DFT results

compound, symmetry, case, experimental value, theory, remark, result
MoWTaN3, "P3m1, #156", "N-site Cl (next to 3 Mo and 3 Ta), substitution level 1/12", -, DFT-PBE, -, density of states within about 0.4 eV of the Fermi level 0.348 states/eV per atom
Fe2B, I4/mcm, -, "ordered moment = 1.9 μB (tetragonal CuAl2-type, for Fe)", revPBE, -, density of states within about 0.4 eV of the Fermi level 0.800 states/eV per atom; spin polarisation near the Fermi level -10.40 %; largest spin moment on one atom 1.823 μB
Ti2TaSi3C6, "P3m1, #156", "C-site N (site 5 of 6), 16.7% N substitution", -, DFT-PBEsol, doubtful, density of states within about 0.4 eV of the Fermi level 0.189 states/eV per atom
Ni3CoSi4, "Pm, #6", "neutral Si-on-Ni antisite defect (site 3 of 3), 32-site supercell", -, DFT-PBE, -, density of states within about 0.4 eV of the Fermi level 0.322 states/eV per atom
W3MoSi8, Cmmm, "neutral W vacancy (site 2 of 2), 36-atom cell", -, DFT (r2SCAN), -, density of states within about 0.4 eV of the Fermi level 0.106 states/eV per atom
Bi3CoMnSb, "Pm, #6", -, -, DFT-PBEsol, -, density of states within about 0.4 eV of the Fermi level 0.630 states/eV per atom; spin polarisation near the Fermi level -13.99 %; largest spin moment on one atom 3.522 μB
MoTiN2, "P-6m2, #187", -, -, vdW-DF-cx, -, density of states within about 0.4 eV of the Fermi level 0.326 states/eV per atom
Cd2Ta3Sc3, "P-4m2, #115", "Ta-site Zr (next to 4 Cd, 4 Sc and 4 Ta), substitution level 1/12", -, DFT-PBE, -, density of states within about 0.4 eV of the Fermi level 0.943 states/eV per atom
rutile IrO2, -, "Ir-site Al, substitution level 1/8", -, DFT-PBEsol, -, density of states within about 0.4 eV of the Fermi level 0.444 states/eV per atom
CuO, "P4_2/mmc, #131", "O-site H, substitution level 1/16", -, DFT-PBE, -, density of states within about 0.4 eV of the Fermi level 0.533 states/eV per atom
WMn2Sn, Fm-3m, "Ti substituting for W, 25% Ti", -, LAK, "doubtful: the cells may be in different spin or electronic states, so their differences needn't come from the stated change", density of states within about 0.4 eV of the Fermi level 0.318 states/eV per atom
Ta2ZrC3, "C2/m, #12", -, -, LAK, -, density of states within about 0.4 eV of the Fermi level 0.268 states/eV per atom